Simulation summary

compound, symmetry, system, expt., functional, remark, volume [Å³ per atom]
Ta2NbC3, C2/m, -, -, GGA-PBE, -, 11.2
cubic GeTe, "Fm-3m, cubic", -, volume 27.16 Å³/atom (diffraction), GGA-PBEsol, -, 26.6
Li2Pd3SO8, R-3m, -, -, GGA-PBE, -, 11.4
Ni4AgAuSn2 intermetallic, "R3m, rhombohedral", -, -, GGA-PBEsol, -, 14.5
Al3NP2, "P3m1, trigonal", +1.5% biaxial strain in the (0001) plane, -, DFT-LDA, -, 16.9
hexagonal ZnSe, -, -, volume 22.39 Å³/atom (diffraction), DFT-LDA, -, 21.8
Ag3CuIn2Sn2, Pm, +0.8% biaxial strain in the (100) plane, -, PET-OMat-S (machine-learned potential), -, 21.6
Cu3Au3Sn2 intermetallic, "P-6m2, hexagonal", +0.8% biaxial strain in the (10-10) plane, -, MACE-MPA-0 (machine-learned potential), -, 17.5
ScSbSeTe2, "R3m, rhombohedral", -, -, DFT-LDA, -, 27.4
iron cobalt boride Fe3CoB2, "Fmm2, orthorhombic", +1.6% uniaxial strain along [010], -, MACE-MPA-0 (machine-learned potential), -, 9.0
copper tin oxide CuSnO3, "R-3, rhombohedral", -, -, DFT-LDA, -, 10.9
HfOs, Pm-3m, -, volume 16.99 Å³/atom (diffraction), SevenNet-0 (machine-learned potential), -, 17.3
LaIr3GeSi, "P63/mmc, hexagonal", -, -, GGA-PBEsol, -, 17.0
Te-I, -, -0.8% uniaxial strain along [11-20], unstrained Te (P3121): volume 34.00 Å³/atom (diffraction), PBE+D3(BJ), -, 31.9
potassium titanium sulfide KTiS2, "R-3m, rhombohedral", -1.5% biaxial strain in the (11-20) plane, -, GGA-PBE, -, 20.7
magnesium cadmium zinc telluride MgCd2ZnTe4, "Pm, monoclinic", at 3 GPa, -, GGA-PBEsol, -, 30.4
LiAg7 intermetallic, "Fm-3m, cubic", -0.8% uniaxial strain along [110], -, PET-OMAD-S (machine-learned potential), -, 16.3
tetragonal BaTiO3, P4mm, at 2 GPa, BaTiO3 (P4mm) at ambient pressure: volume 12.86 Å³/atom (diffraction), rigid-ion Morse (force field), doubtful, 12.7
RuPdPtNi intermetallic, "Pmmm, orthorhombic", -, -, GGA-PBE, -, 13.9
Ta2Se8I, "I422, tetragonal", -, -, PET-OMat-S (machine-learned potential), -, 28.4
aluminum gallium phosphide Al3GaP4, "P-43m, cubic", -, -, GFN1-xTB (tight binding), -, 21.7
titanium silicide TiSi, "Cmmm, orthorhombic", -2.4% uniaxial strain along [001], -, MACE-MPA-0 (machine-learned potential), -, 14.5
barium manganese bismuth oxide Ba2Mn2Bi2O, "P63/mmc, hexagonal", -, volume 28.68 Å³/atom (diffraction), r²SCAN, not the ground state, 29.2
titanium tin sulfide TiSn2S6, "P-3m1, trigonal", +1.2% biaxial strain in the (0001) plane, -, PBE+D3(BJ), -, 21.5
YCu, Pm-3m, -, -, r²SCAN, -, 20.8
Hf2P3I3, "Pm, monoclinic", +1% biaxial strain in the (001) plane, -, rev-vdW-DF2, -, 30.8
Bi2O2Se, I4/mmm, -3% uniaxial strain along [001], unstrained Bi2O2Se (I4/mmm): volume 18.49 Å³/atom (diffraction), GGA-PBEsol, -, 17.9
Sn4S3Se5, "Cm, monoclinic", +2% biaxial strain in the (100) plane, -, SevenNet-l3i5+D3(BJ) (machine-learned potential), -, 25.2
hafnium titanium silicide HfTiSi, "F-43m, cubic", -, -, GGA-PBE, -, 20.3
Na4HgTl3 intermetallic, "P-4m2, tetragonal", -, -, GGA-PBE, -, 27.3
sodium antimonide NaSb, "P63/mmc, hexagonal", started as wurtzite, NaSb (P21/c): volume 29.80 Å³/atom (diffraction), GGA-PBEsol, -, 35.6
yttrium scandium indium nitride YSc2In2N5, "Imm2, orthorhombic", -, -, MACE-MPA-0 (machine-learned potential), -, 12.8